crystal  symmetry  case  functional  remark  result  measured
AgTaO3  R3c  -  MACE-MPA-0+D3(BJ) (machine-learned potential)  -  volume 12 Å³ per atom  volume = 12.10 Å³/atom (diffraction)
W5Ta  No. 65  -  GGA-PBE  -  density of states within about 0.2 eV of the Fermi level 0.413 states/eV per atom; shear modulus (Hill average) 134.3 GPa; Young's modulus (Hill average) 348.4 GPa  -
HfTi3Si8  C222  -3.6% biaxial strain in the (001) plane  GGA-PBE  doubtful  energy relative to the unstrained cell 55.76 meV/atom  -
MoWS2Te2  No. 187  +1.5% biaxial strain in the (0001) plane  PBE+D3(BJ)  -  strain normal to the (0001) plane -0.562 %  -
CdSnS2  R3m  -  PBE+D3(BJ)  without LO-TO splitting  highest zone-center phonon frequency 297 cm⁻¹  -
ordered Hf0.5Ti0.5N  No. 187  -  rSCAN  -  density of states within about 0.2 eV of the Fermi level 0.263 states/eV per atom  -
Ti2BiAlO6  No. 123  at 7.5 GPa  GGA-PBEsol  -  volume 11 Å³ per atom  -
InGaScAlO6  No. 8  -1.2% biaxial strain in the (001) plane  BLYP  -  computed band gap 2.5 eV  -
MgSnO2  No. 99  at 6 GPa  PBE+D3(BJ)  -  change in volume -15.38 %  -
Mg2Gd2AlSi4  No. 64  -  PBE+U  -  formation energy -0.3 eV per atom  -
InBPSb  Pmm2  -  SCAN  -  density of states within about 0.2 eV of the Fermi level 0.415 states/eV per atom; mean Fermi velocity 7.218 10⁵ m/s  -
KTlCl2  No. 164  -  PBE0@PBE  -  computed band gap 5.3 eV  -